Calculated properties

Within r²SCAN+rVV10, Mg1 Rb1 Sb1 (P4/nmm) is found to have a calculated VBM–CBM gap of 1.5 eV.
Ba1 Cu1 Se3 Y1 (Cmcm) was studied in DD-r²SCANH with spin-orbit coupling, where its calculated VBM–CBM gap equals 2.1 eV.
Bi2 I10 Sn5 (P$\bar{3}$m1) was studied in r²SCAN+rVV10, where its calculated VBM–CBM gap equals 0.6 eV.
Within r2SCAN meta-GGA, Cl2 Cs3 Cu1 F3 (P$\bar{1}$) is found to have a calculated VBM–CBM gap of 1.6 eV.
Within HSE06 hybrid DFT, Mn2 Mo3 O8 (P3m1) is found to have a calculated VBM–CBM gap of 2.6 eV.
CsScO2 (P63/mmc) (no spin) was studied in DFT (PBE), where its calculated VBM–CBM gap equals 2.5 eV.
In experiments on CaGdAlO4 (I4/mmm), the band gap is 4.5 eV (single crystal). Within HSE06 hybrid DFT, CaGdAlO4 (I4mm) is found to have a calculated VBM–CBM gap of 5.0 eV.
Measurements on Cd(OH)2 (P-3m1) find a band gap of 4.45 eV (nanostructure, 40 nm, optical absorption). hexagonal cadmium(II) hydroxide was studied in HSE06 hybrid DFT, where its calculated VBM–CBM gap equals 3.4 eV.
Within r²SCAN+U, MnTeO3 (Pnma) is found to have a calculated VBM–CBM gap of 3.1 eV.
Ir1 Li1 P2 (P6$_3$/mmc) was studied in r2SCAN meta-GGA, where its calculated VBM–CBM gap equals 0.1 eV.
Co5 In6 Rb1 (P6/mmm) was studied in r2SCAN meta-GGA, where its calculated VBM–CBM gap equals 0.0 eV.
Cl1 La1 Se1 (Pnma) was studied in r²SCAN+rVV10, where its calculated VBM–CBM gap equals 1.6 eV.